Calculated properties

r²SCAN+rVV10 run on Os2AgB3 [P-3m1] finished: mean atomic volume = 11 A^3/atom
DFT-r2SCAN run on Mg5HfO4(BO3)2 [P2/m] finished: mean atomic volume = 10 A^3/atom
DFT-r2SCAN run on InSn2SbO8 [C2/m] finished: mean atomic volume = 12 A^3/atom
DFT-r2SCAN run on CaCuO3 [Pnma] finished: mean atomic volume = 10 A^3/atom
r²SCAN+U run on zircon-type ScVO4 [I41/amd] finished: mean atomic volume = 12 A^3/atom; vs experimental value: volume = 11.72 Å³/atom (diffraction)
r²SCAN+rVV10 run on V5SbO15 [P4/n] finished: mean atomic volume = 12 A^3/atom
r²SCAN+U run on monoclinic La2CoMnO6 finished: mean atomic volume = 12 A^3/atom
r²SCAN+rVV10 run on CuZn2GaS4 [I-4] finished: mean atomic volume = 19 A^3/atom; vs experimental value: CuZn2GaS4 (I-42m): volume = 19.03 Å³/atom (299 K, diffraction)
r²SCAN+U run on CaTi2O4 [Cmcm] finished: mean atomic volume = 11 A^3/atom; vs experimental value: volume = 10.87 Å³/atom (diffraction)
DFT-r2SCAN run on Mg3InGaSn3Sb8 [P-4] finished: mean atomic volume = 34 A^3/atom
DFT-r2SCAN run on AgInGa [Fmmm] finished: mean atomic volume = 20 A^3/atom
r²SCAN+rVV10 run on K2CaHgSbAs [Pmc21] finished: mean atomic volume = 29 A^3/atom
r²SCAN+rVV10 run on As3N [R-3m] finished: mean atomic volume = 19 A^3/atom
r²SCAN+U run on TiNbO3N [Amm2] finished: mean atomic volume = 11 A^3/atom
DFT-r2SCAN run on Li3BC2 [C2/m] finished: mean atomic volume = 10 A^3/atom
r²SCAN+rVV10 run on ScTiH4 [R-3m] finished: mean atomic volume = 8 A^3/atom
HSEsol run on CaTi2O5 [Cmcm] finished: mean atomic volume = 11 A^3/atom
DFT-r2SCAN run on TlYTe4 [I4/mcm] finished: mean atomic volume = 34 A^3/atom
r²SCAN+rVV10 run on Mg6(NO3)(OH)7F4 [P21] finished: mean atomic volume = 9 A^3/atom
DFT-HSE06 run on Al2TiO5 [C2/c] finished: mean atomic volume = 9 A^3/atom
DFT-r2SCAN run on Ge2MoN4 [P63/mmc] finished: mean atomic volume = 11 A^3/atom
DFT-r2SCAN run on CoNi6Cu [P4/mmm] finished: mean atomic volume = 11 A^3/atom
DFT-r2SCAN run on Sc4MgRu5 [P4/mmm] finished: mean atomic volume = 16 A^3/atom
r²SCAN+rVV10 run on LuHfIrPtSb2 [R3m] finished: mean atomic volume = 22 A^3/atom
DFT-r2SCAN run on Ra2Pd2Au [Cmcm] finished: mean atomic volume = 30 A^3/atom
DFT-r2SCAN run on VWMo [P3m1] finished: mean atomic volume = 15 A^3/atom
DFT-r2SCAN run on body-centered cubic Hg finished: mean atomic volume = 27 A^3/atom; vs experimental value: Hg (P21/c): volume = 45.13 Å³/atom (diffraction)
DFT-HSE06 run on CsFeF6 [R-3] finished: mean atomic volume = 18 A^3/atom
DFT-r2SCAN run on SrPtAs2 [P21/c] finished: mean atomic volume = 25 A^3/atom
DFT-r2SCAN run on OsAl2 [P6222] finished: mean atomic volume = 14 A^3/atom
DFT-PBEsol run on HfTiCuGa2Al3 [Pmm2] finished: mean atomic volume = 15 A^3/atom
r²SCAN+rVV10 run on Cs2TlAs4P3 [Cc] finished: mean atomic volume = 33 A^3/atom